DFT results

## ZnIn2GeO6 [P-6m2, hexagonal]
r2SCAN meta-GGA results
cell length a: 3.400 Å
cell parameter along the c axis: 11.97 Å
density: 6.421 g/cc
mean nearest-neighbour distance: 1.957 Å

## silver metasilicate [P212121, orthorhombic], +0.75% biaxial strain parallel to (001)
r2SCAN meta-GGA results
cell length a: 4.584 Å
lattice parameter b: 7.036 Å
cell parameter along the c axis: 10.02 Å
density: 5.998 g/cc
mean nearest-neighbour distance: 1.822 Å
minimum distance from Ag to its nearest neighbors: 2.144 Å
measured: Ag2SiO3 (P212121): a = 4.527, b = 7.108, c = 9.959 Å (diffraction, on the paper's own axes); unstrained Ag2SiO3 (orthorhombic, P212121): density = 6070 kg/m³

## Ag8Li [P-3m1, trigonal], [0001] axis strained uniaxially by -0.75%
r2SCAN meta-GGA results
cell length a: 2.912 Å
cell parameter along the c axis: 20.83 Å
density: 9.446 g/cc
mean nearest-neighbour distance: 2.840 Å
minimum distance from Ag to its nearest neighbors: 2.756 Å
maximum first-shell bond length around silver: 2.912 Å

## ordered HgS0.5Se0.5 [R3m, rhombohedral], R3m site ordering, fraction of unlike pairs = 25%
r2SCAN meta-GGA results
cell length a: 4.287 Å
cell parameter along the c axis: 42.07 Å
density: 7.623 g/cc
mean nearest-neighbour distance: 2.608 Å

## Co6GaAl5 [Cmmm]
r2SCAN meta-GGA results
cell length a: 3.998 Å
lattice parameter b: 11.99 Å
cell parameter along the c axis: 5.652 Å
density: 6.842 g/cc
mean nearest-neighbour distance: 2.443 Å

## bismuth(III) telluride [Fdd2, orthorhombic], +2% biaxial strain parallel to (100)
DFT (PBEsol) results
cell length a: 13.17 Å
lattice parameter b: 14.32 Å
cell parameter along the c axis: 7.432 Å
density: 7.592 g/cc
mean nearest-neighbour distance: 3.047 Å
minimum distance from Bi to its nearest neighbors: 3.009 Å
measured: unstrained Bi2Te3 (rhombohedral, R-3m): density = 7.85 g/cm³

## Zr4N2O5 [I4cm, tetragonal]
r2SCAN meta-GGA results
cell length a: 10.21 Å
cell parameter along the c axis: 10.09 Å
density: 5.973 g/cc
mean nearest-neighbour distance: 2.159 Å
minimum distance from O to its nearest neighbors: 2.142 Å
maximum first-shell bond length around oxygen: 2.295 Å

## ZrRuCoGe [F-43m, cubic]
r2SCAN meta-GGA results
cell length a: 6.171 Å
density: 9.156 g/cc
mean nearest-neighbour distance: 2.672 Å

## Sr3Sc2ZrO9 [P-3m1]
r2SCAN meta-GGA results
cell length a: 5.832 Å
cell parameter along the c axis: 7.163 Å
density: 4.627 g/cc
mean nearest-neighbour distance: 2.226 Å

## In4BiAs2Sb [C222, orthorhombic], P-4m2 ordered phase
r2SCAN meta-GGA results
cell length a: 6.370 Å
lattice parameter b: 6.379 Å
cell parameter along the c axis: 12.84 Å
density: 5.985 g/cc
mean nearest-neighbour distance: 2.731 Å

## C10H12N2O8S2 [P-1, triclinic], -2% biaxial strain parallel to (001)
HSE06+D3 results
cell length a: 6.601 Å
lattice parameter b: 6.898 Å
cell parameter along the c axis: 8.041 Å
density: 1.703 g/cc
mean nearest-neighbour distance: 1.179 Å
minimum distance from H to its nearest neighbors: 1.036 Å

## RuZrNbN2 [R3m, rhombohedral]
r2SCAN meta-GGA results
cell length a: 3.134 Å
cell parameter along the c axis: 21.98 Å
density: 8.345 g/cc
mean nearest-neighbour distance: 2.142 Å

## Ga4P2AsSb [P3m1, trigonal]
r2SCAN meta-GGA results
cell length a: 3.998 Å
cell parameter along the c axis: 13.23 Å
density: 4.874 g/cc
mean nearest-neighbour distance: 2.414 Å
minimum distance from P to its nearest neighbors: 2.357 Å
maximum first-shell bond length around phosphorus: 2.423 Å

## manganese ditelluride [Cmce, orthorhombic], -1.6% biaxial strain parallel to (001)
rev-vdW-DF2 results
cell length a: 3.721 Å
lattice parameter b: 6.342 Å
cell parameter along the c axis: 12.88 Å
density: 6.779 g/cc
mean nearest-neighbour distance: 2.643 Å
minimum distance from Mn to its nearest neighbors: 2.643 Å
measured: unstrained MnTe2 (Pa-3): density = 6.15 g/cm³ (from lattice constant)

## VSn3S4Te4 [P3m1, trigonal]
r²SCAN+rVV10 results
cell length a: 3.763 Å
cell parameter along the c axis: 25.75 Å
density: 5.499 g/cc
mean nearest-neighbour distance: 2.684 Å

## CaMgPd2Si2 [P-3m1], +0.5% uniaxial strain along [11-20]
r2SCAN meta-GGA results
cell length a: 4.234 Å
cell parameter along the c axis: 7.031 Å
density: 5.054 g/cc
mean nearest-neighbour distance: 2.624 Å
minimum distance from Mg to its nearest neighbors: 2.738 Å
maximum first-shell bond length around magnesium: 2.855 Å

## PtCoCu2Al6 [P3m1, trigonal]
r2SCAN meta-GGA results
cell length a: 4.121 Å
cell parameter along the c axis: 9.944 Å
density: 6.165 g/cc
mean nearest-neighbour distance: 2.428 Å

## Pb3SnSe2Te2 [P4mm]
r2SCAN meta-GGA results
cell length a: 4.489 Å
cell parameter along the c axis: 12.74 Å
density: 7.456 g/cc
mean nearest-neighbour distance: 3.002 Å

## alpha-oxygen, [010] axis strained uniaxially by +1%
HSE06+D3 results
cell length a: 6.007 Å
lattice parameter b: 3.467 Å
cell parameter along the c axis: 4.329 Å
density: 1.401 g/cc
mean nearest-neighbour distance: 1.209 Å
minimum distance from O to its nearest neighbors: 1.209 Å
measured: unstrained O2 (α, C2/m): density = 1538 kg/m³, or 1.538 g/cm³

## In3AlP2Sb2 [P-4m2, tetragonal]
HSE06 hybrid DFT results
cell length a: 4.317 Å
cell parameter along the c axis: 12.18 Å
density: 4.950 g/cc
mean nearest-neighbour distance: 2.608 Å

## Pd2CuSn [Fm-3m, cubic], P = 4 GPa
r2SCAN meta-GGA results
cell length a: 6.217 Å
density: 10.92 g/cc
mean nearest-neighbour distance: 2.692 Å
measured: Pd2CuSn (cabriite, Pmmm) at ambient pressure: density = 10.7 g/cm³ (calculated from measured cell, X-ray)

## TaRuCoCu [Pmmm, orthorhombic]
DFT (PBEsol) results
cell length a: 3.517 Å
lattice parameter b: 3.833 Å
cell parameter along the c axis: 3.835 Å
density: 12.99 g/cc
mean nearest-neighbour distance: 2.601 Å

## RhPt5 [P4/mmm, tetragonal], +1.5% biaxial strain parallel to (001)
r2SCAN meta-GGA results
cell length a: 2.810 Å
cell parameter along the c axis: 11.56 Å
density: 19.62 g/cc
mean nearest-neighbour distance: 2.756 Å
minimum distance from Pt to its nearest neighbors: 2.719 Å
maximum first-shell bond length around platinum: 2.810 Å

## TaW7 [C2/m, monoclinic], [100] axis strained uniaxially by -1.6%
r2SCAN meta-GGA results
cell length a: 5.422 Å
lattice parameter b: 9.047 Å
cell parameter along the c axis: 5.300 Å
density: 19.02 g/cc
mean nearest-neighbour distance: 2.710 Å
minimum distance from W to its nearest neighbors: 2.707 Å